Calculated properties

With DFT-LDA, we obtain for C3Te2 (space group Cmce) (at 2 GPa) an average DOS within approximately ±0.4 eV of the Fermi level of 0.251 states/eV per atom. With AM05, we obtain for Fe₆HfGe₆ (space group P6/mmm, no. 191) an average DOS within approximately ±0.4 eV of the Fermi level of 1.018 states/eV per atom, a spin polarization P close to the Fermi level of -38.95 % and a largest single-site spin moment (m_max) of 1.339 μB. Experimentally, it has an ordered moment of 1.9 μB (for Fe, at a low temperature, by neutron diffraction, on a powder). Calculations on Li2SiSO6 (space group R3) with PET-OMat-S (machine-learned potential) (remark: without LO-TO splitting) yield a highest Γ-point phonon frequency of 864 cm⁻¹. With DFT (PBEsol), we obtain for Mo₈Ni₂Ta (space group C2/m, no. 12) (remark: without LO-TO splitting) a highest Γ-point phonon frequency of 243 cm⁻¹. With r2SCAN meta-GGA, we obtain for Co₄WTa₅ (space group P4/mmm, no. 123) (with the lattice vectors of Ta₅WMo₄) a net magnetization of 0.70 Bohr magnetons per atom. Calculations on Ru₃NbO₈ (space group C2/m, no. 12) with SevenNet-l3i5 (machine-learned potential) (remark: without LO-TO splitting) yield a highest Γ-point phonon frequency of 705 cm⁻¹. With SCAN, we obtain for calcium metaborate (CaB₂O₄) (space group Cccm, no. 66) (remark: doubtful) a hole conductivity effective mass (directional harmonic mean) of 1.369 m0. With vdW-DF-C09, we obtain for Sn₆CuLa₂ (space group Amm2, no. 38) an average DOS within approximately ±0.2 eV of the Fermi level of 0.269 states/eV per atom.